First-principles data

Within HSE06, the (11-20) surface plane of chromium gold gallium carbide (Cr4AuGaC2) (P-6m2, no. 187) (slab thickness = 5.7 Å) (remark: doubtful: it includes the strain energy of another functional's geometry) is found to have a surface energy of 0.72 J/m².
hcp metallic silver(10-11) (P63/mmc, no. 194) (slab thickness = 6.6 Å) was studied in HSE06, where its density of states within about 0.2 eV of the Fermi level equals 0.243 states/eV per atom.
Within r²SCAN, the (11-20) surface of BaSrPtZn (R3m) (4.4 Å film) is found to have a work function of 2.52 eV.
Within rVV10, a two-dimensional crystal of lead cadmium iodide (PbCdI4) (C2/m, no. 12) (layer number N = 1) is found to have a cleavage energy of 0.26 J/m².
The (110) surface of Nb2MoCo (Fm-3m) (6.6 Å film) was studied in optPBE-vdW, where its net magnetic moment equals 0.10 μB per atom.
A neutral aluminum monovacancy (site 2 of 2) in Ga4Al2PAs5 (R3, no. 146) (48-atom supercell, referenced to the pure elements) was studied in TM (remark: doubtful: it includes the strain energy of another functional's geometry), where its formation energy equals 3.67 eV.
Within r²SCAN, lead replacing tantalum in Ta3Sn intermetallic (Pm-3n, no. 223) (1/24 substitution) is found to have a density of states within about 0.4 eV of the Fermi level of 0.695 states/eV per atom.
Within MVS, a (001) thin film of cobalt chromium telluride (CoCr2Te4) (roughly 12 angstroms thick, using the ordered phase's crystallographic axes) is found to have a net magnetic moment of 1.06 μB per atom.
Cadmium replacing silver (site 3 of 4) in disilver tungstate (Ag2WO4) (Pnnm, no. 58) (1/16 substitution) was studied in TASK, where its calculated widest gap near the Fermi level equals 1.980 eV and its calculated gap between filled and empty levels equals 0.000 eV. When undoped Ag2WO4 (Fd-3m) is measured, the band gap is 3.21 eV (powder, diffuse reflectance).
ordered In0.8Ga0.2As0.8Sb0.2(100) (I-4m2, no. 119) (slab thickness = 8.6 Å) was studied in sX-LDA, where its calculated band gap equals 0.90 eV.
As3Se4 (R-3m, no. 166) was studied in HISS, where its calculated band gap equals 0.00 eV.
Within HSE06, radium silver tin sulfide (RaAg2SnS4) (I222, no. 23) is found to have a calculated widest gap near the Fermi level of 1.520 eV and a calculated gap between filled and empty levels of 1.520 eV.
The (110) surface plane of Ni3Fe intermetallic (P4/mmm, no. 123) (slab thickness = 3.5 Å) was studied in r²SCAN, where its density of states within about 0.2 eV of the Fermi level equals 1.112 states/eV per atom, its spin polarisation near the Fermi level equals -74.75 % and its largest spin moment on one atom equals 3.286 μB.
Within HLE17, scandium phosphide (Sc3P) (Pnma, no. 62) is found to have a density of states within about 0.4 eV of the Fermi level of 1.233 states/eV per atom.
CaRu2GeAs (I4mm, no. 107) was studied in SevenNet-l3i5 (machine-learned potential) (remark: without LO-TO splitting), where its highest zone-center phonon frequency equals 264 cm⁻¹.
Within PET-OMAD-S (machine-learned potential), ScZrN2 (R-3m) is found to have a volume of 11.4 Å³ per atom.
barium zinc oxide (Ba2ZnO3) (C2/c, no. 15) was studied in r2SCAN+D3(BJ)-ATM, where its calculated widest gap near the Fermi level equals 3.480 eV and its calculated gap between filled and empty levels equals 3.480 eV.
Within HISS, Sc5As4S(110) (I4/m, no. 87) (slab thickness = 12.0 Å) (remark: doubtful: it includes the strain energy of another functional's geometry) is found to have a surface energy of 1.23 J/m².
A (100) thin film of TlHF2 (roughly 9 angstroms thick, using the ordered phase's crystallographic axes) was studied in MVS, where its ionization potential equals 6.60 eV.
Within OFR2, a neutral native niobium interstitial in ZrNb2Al intermetallic (P4/mmm, no. 123) (32-atom supercell, referenced to the pure elements) (remark: doubtful: it includes the strain energy of another functional's geometry) is found to have a formation energy of 1.72 eV.
LaPdAuGe2 (P4/nmm) was studied in N12, where its density of states within about 0.2 eV of the Fermi level equals 0.434 states/eV per atom.
Within GW (G0W0@PBEsol), lead replacing silicon in chalcopyrite zinc silicon diphosphide (I-42d, no. 122) (10% Pb-doped) is found to have a calculated widest gap near the Fermi level of 1.836 eV and a calculated gap between filled and empty levels of 1.836 eV. Experiment gives undoped ZnSiP2 (I-42d) a band gap of 2.14 eV (124 K, pseudodirect or indirect, weak, E perpendicular to c, possibly defect-related, absorption).
A neutral Al-on-Ru antisite (site 2 of 3) in Ta2Ru5Al3 (P-1) (30-atom cell, from the pure elements) was studied in HSE06 (remark: doubtful: it includes the strain energy of another functional's geometry), where its formation energy equals 1.10 eV.
Within r2SCAN+SOC, MgNb2Ir3 (P4/mmm) is found to have a density of states within about 0.2 eV of the Fermi level of 0.762 states/eV per atom.
Within PBEsol, Au substituting for Sn in A15 Nb3Sn (Pm-3n) (1 in 8) is found to have a substitution energy of 0.53 eV.
Within HSE06, the (101) surface plane of Mg4NbPd5 intermetallic (P4/mmm, no. 123) (slab thickness = 8.7 Å) is found to have a calculated band gap of 0.00 eV.
Mn2CuAs2O8 (P-1) was studied in HSE06 (remark: doubtful: it includes the strain energy of another functional's geometry), where its formation energy equals -1.50 eV per atom.
lithium scandium iridium antimonide (LiScIrSb) (F-43m, no. 216) was studied in r²SCAN, where its volume equals 16.5 Å³ per atom.
Within r2SCAN+D3(BJ), the (10-10) surface plane of Mg2PdGa3 intermetallic (P63/mmc, no. 194) (slab thickness = 4.5 Å) (remark: doubtful) is found to have a density of states within about 0.2 eV of the Fermi level of 0.452 states/eV per atom.
Within r2SCAN0, a neutral S vacancy (3-fold site) in Sr2SiS4 (Ama2) (28-atom cell) is found to have a calculated widest gap near the Fermi level of 4.022 eV and a calculated gap between filled and empty levels of 4.022 eV. In the lab, Sr2SiS4 (P21/m) shows an optical gap of 4.35 eV (roughly, the onset of absorption, at an unstated temperature, by diffuse reflectance, on a powder).
Within HSE06, YFe2AsP (Fmm2, no. 42) is found to have a calculated band gap of 0.00 eV.
ordered ScTe2.5S0.5 (Cm, no. 8) was studied in rev-vdW-DF2, where its calculated band gap equals 0.00 eV.